## hexagonal PbF₂ (space group P6̄2c)
HSE06 results
calculated minimum direct band gap: 5.23 eV
experimental value: PbF2 (CaF2 type, Fm-3m): band gap 5.0 eV (approximate)

## orthorhombic NaBi₃O₄Cl₂ (space group Amm2)
r2SCANh results
calculated minimum direct band gap: 3.86 eV
density: 7.09 g/cm3
energy above the convex hull of competing phases: -25 meV/atom
experimental value: NaBi3O4Cl2 (alloy, I4/mmm): band gap 3.04 eV (UV-vis diffuse reflectance)

## monoclinic SbAs₂S₃I₃ (space group P2₁)
HSE06 results
calculated minimum direct band gap: 2.51 eV

## Cs2AuF5 (space group P4/mmm)
HSE06 results
calculated minimum direct band gap: 2.26 eV

## rhombohedral RbNaY₂Te₄ (space group R3̄m)
HSE06 results
calculated minimum direct band gap: 3.00 eV

## trigonal RbCo(SeO₄)₂ (space group P3̄)
r2SCAN+U results
calculated minimum direct band gap: 1.66 eV

## orthorhombic ZrI₂ (space group Pnma)
HSE06 results
calculated minimum direct band gap: 0.73 eV
experimental value: ZrI2 (α (β-MoTe2 type), P21/m): band gap 0.1 eV (approximate, electrical)

## monoclinic C₆P₂O₅ (space group C2)
r²SCAN results
calculated minimum direct band gap: 0.15 eV

## tetragonal Cs₃Ni₂I₇ (space group I4/mmm)
r2SCAN+U results
calculated minimum direct band gap: 1.08 eV

## tetragonal Ba₃In₂O₆ (space group I4/mmm)
HSE06 results
calculated minimum direct band gap: 2.89 eV
density: 6.44 g/cm3
energy above the convex hull of competing phases: -7 meV/atom

## Cs2MoO2S2 (space group C2/c)
HSE06 results
calculated minimum direct band gap: 3.26 eV

## monoclinic LuBi(BO₃)₂ (space group P2₁/m)
HSE06 results
calculated minimum direct band gap: 5.10 eV